* chalcopyrite CuInS₂ (space group I4̄2d), 1.5 GPa: CHGNet 0.3.0+D3(BJ) (machine-learned potential) volume 20.3 Å³ per atom; vs experimental value: CuInS2 (I-42d) at ambient pressure: volume = 21.22 Å³/atom (diffraction)